Y₂HfTi₃Ir₄ (space group C222), [100] axis strained uniaxially by +0.8% by r2SCAN+SOC → mean atomic volume 19.8 Å³ per atom
CaZnAl (space group P-62m) by r2SCAN+SOC → mean atomic volume 21.2 Å³ per atom
Ti₃Mo₂Rh (space group P4/mmm) by DFT (PBEsol) → mean atomic volume 15.0 Å³ per atom
plumbous oxide (space group P6₃/mmc) by r2SCAN meta-GGA → mean atomic volume 17.9 Å³ per atom; vs observed: PbO (P4/nmm): volume = 19.65 Å³/atom (30 K, diffraction)
ZnCdAl₂As₂O₂ (space group P2₁) by r2SCAN+rVV10 → mean atomic volume 17.3 Å³ per atom
MnTe (space group Cmc21), -1.2% biaxial strain in the (100) plane by HSE06 hybrid DFT → mean atomic volume 32.1 Å³ per atom; vs observed: unstrained MnTe (P63/mmc): volume = 25.08 Å³/atom (diffraction)
CsAuTeSe₂ (space group C2/c) by OFR2 → mean atomic volume 32.8 Å³ per atom
Ba₂LaPt₃Sn₃ (space group R32) by MS-PBEl → mean atomic volume 27.8 Å³ per atom
ZrTa₇ (space group P4/mmm) by DFT (PBEsol) → mean atomic volume 18.1 Å³ per atom
tungsten digermanide (space group I4/mmm), (001)-plane biaxial strain: -2% by DFT-LDA → mean atomic volume 14.2 Å³ per atom
PdAg₅ (space group Cmmm), (100)-plane biaxial strain: +0.8% by r2SCAN meta-GGA → mean atomic volume 16.9 Å³ per atom
CaAuNiGe₂ (space group I4̄m2) by r2SCAN+rVV10 → mean atomic volume 18.1 Å³ per atom
TaNb₂W₂Mo (space group Cmmm) by SG4 → mean atomic volume 16.4 Å³ per atom
chalcopyrite silver thioaluminate (space group I4̄2d) by optPBE-vdW → mean atomic volume 21.9 Å³ per atom; vs observed: volume = 20.80 Å³/atom (diffraction)
Mg₂HgN₂ (space group I4/mmm) by HSE06 hybrid DFT → mean atomic volume 12.9 Å³ per atom
Mg₂Cd₃Te₅ (space group R3̄m) by DFT-LDA → mean atomic volume 26.4 Å³ per atom